First-principles data

Calculations on tetragonal AgMg2InTe4 (space group I-42m) with HSE06 yield a calculated least direct gap of 2.01 eV and a calculated band gap with spin-orbit coupling of 1.75 eV.
Calculations on monoclinic Sr2IrNbO6 (space group C2/m) with r2SCAN yield a calculated least direct gap of 1.61 eV and a calculated band gap with spin-orbit coupling of 1.45 eV.
Calculations on cubic ErAlF6 (space group Fm-3m) with HSE06 (remark: 4f levels left out) yield a calculated least direct gap of 9.59 eV and a calculated band gap with spin-orbit coupling of 9.58 eV.
With HSE06, we obtain for monoclinic V3Si2O8 (space group P2_1/c) a calculated least direct gap of 0.65 eV.
With HSE06, we obtain for trigonal gallium borate (space group P3_121) a calculated least direct gap of 6.09 eV, a calculated band gap with spin-orbit coupling of 5.83 eV, a density of 3.83 g/cm³ and an energy above competing phases of 19 meV/atom.
With HSE06, we obtain for PbFCl-type calcium bromide fluoride (space group P4/nmm) a calculated least direct gap of 6.61 eV.
Measurements on Ag2HgSnS4 (orthorhombic) find a band gap of 1.38 eV (298 K) and a density of 5.774 g/cm³ (calculated from lattice parameters, X-ray). Measurements on Ag2HgSnS4 (wurtzite-stannite, Pmn21) find a band gap of 1.32 eV. Calculations on tetragonal Ag2HgSnS4 (space group I-42m) with HSE06 yield a calculated least direct gap of 1.01 eV, a calculated band gap with spin-orbit coupling of 0.99 eV, a density of 5.53 g/cm³ and an energy above competing phases of -17 meV/atom.
With HSE06, we obtain for CsAsTe2 (space group P21/c) a calculated least direct gap of 1.16 eV.
With HSE06, we obtain for orthorhombic LiCuSe2 (space group Pnnm) a calculated least direct gap of 1.06 eV and a calculated band gap with spin-orbit coupling of 0.36 eV.
With HSE06, we obtain for orthorhombic AgCdGaTe3 (space group C222_1) a calculated least direct gap of 1.28 eV.
Calculations on monoclinic TiSi2O6 (space group C2) with HSEsol yield a calculated least direct gap of 6.27 eV and a density of 2.54 g/cm³.
With HSE06, we obtain for monoclinic K2Ca6Si4O15 (space group P2/c) a calculated least direct gap of 6.66 eV.
With HSE06, we obtain for Pr2NBr2Cl (space group Ibam) (remark: 4f levels left out) a calculated least direct gap of 4.08 eV.
Calculations on LiSrN (space group P42/mmc) with HSE06 yield a calculated least direct gap of 1.74 eV.
With r2SCAN, we obtain for orthorhombic ZnPt3O6 (space group Cmmm) a calculated least direct gap of 0.56 eV.
Calculations on rhombohedral Bi3AsSe3 (space group R3m) with HSE06 yield a calculated least direct gap of 0.09 eV and a calculated band gap with spin-orbit coupling of 0.19 eV.
With HSE06, we obtain for tetragonal Ga4SbP3 (space group I-42m) a calculated least direct gap of 1.63 eV and a calculated band gap with spin-orbit coupling of 1.52 eV.
Calculations on orthorhombic Ba2Ta2O7 (space group Cmcm) with HSE06 yield a calculated least direct gap of 4.39 eV and a calculated band gap with spin-orbit coupling of 4.31 eV.
With HSE06, we obtain for stannite Cu2CdSiTe4 (space group I-42m) a calculated least direct gap of 1.28 eV.
Calculations on rhombohedral Bi3InTe6 (space group R3m) with HSE06 yield a calculated least direct gap of 0.78 eV and a calculated band gap with spin-orbit coupling of 0.00 eV.
Calculations on triclinic CaSn2F6 (space group P-1) with HSE06 yield a calculated least direct gap of 4.37 eV and a calculated band gap with spin-orbit coupling of 4.28 eV.
When CuTaS3 (Pnma) is measured, the band gap is 1.24 eV (photoluminescence). With HSE06, we obtain for orthorhombic CuTaS3 (space group Pnma) a calculated least direct gap of 1.15 eV and a calculated band gap with spin-orbit coupling of 1.13 eV.
With HSE06, we obtain for monoclinic PbW2O8 (space group P2/c) a calculated least direct gap of 3.10 eV, a calculated band gap with spin-orbit coupling of 3.01 eV, a density of 8.16 g/cm³ and an energy above competing phases of 125 meV/atom.
Calculations on tetragonal In2MoO6 (space group P4_2/mnm) with r²SCAN+U+rVV10 yield a calculated least direct gap of 1.55 eV.
As measured, K2SnSe3 (P-1) has a density of 3.53 g/cm³ (triclinic, single crystal, calculated from X-ray cell). With HSE06, we obtain for triclinic K2SnSe3 (space group P-1) a calculated least direct gap of 2.67 eV, a calculated band gap with spin-orbit coupling of 2.61 eV, a density of 3.44 g/cm³ and an energy above competing phases of 7 meV/atom.
With HSE06, we obtain for monoclinic strontium orthoborate (space group C2/m) a calculated least direct gap of 5.14 eV.
In experiments on Na2SO3 (P-3), the density is 2.6 g/cm³. With HSE06, we obtain for trigonal sodium sulphite (space group P-3) a calculated least direct gap of 6.72 eV, a density of 2.62 g/cm³ and an energy above competing phases of 81 meV/atom.
With HSE06, we obtain for orthorhombic Ca2PtN2 (space group Immm) a calculated least direct gap of 1.51 eV and a calculated band gap with spin-orbit coupling of 0.63 eV.
Calculations on Pb3TiO5 (space group P21/m) with HSE06 yield a calculated least direct gap of 3.40 eV and a calculated band gap with spin-orbit coupling of 2.69 eV.
When LiMnO2 (Pmmn) is measured, the density is 4.2 g/cm³ (orthorhombic). With HSE06, we obtain for LiMnO2 (space group Pmmn) a calculated least direct gap of 3.57 eV, a density of 4.25 g/cm³ and an energy above competing phases of -46 meV/atom.
Calculations on ZrMo2O8 (space group C2/m) with HSE06 yield a calculated least direct gap of 4.66 eV.
In experiments on Ga2O3 (R-3c), the smallest direct gap is 5.32 eV (corundum) and the density is 6.44 g/cm³ (α, X-ray density). Calculations on alpha-Ga2O3 (space group R-3c) with PBE0 yield a calculated least direct gap of 5.61 eV, a density of 6.47 g/cm³ and an energy above competing phases of 29 meV/atom.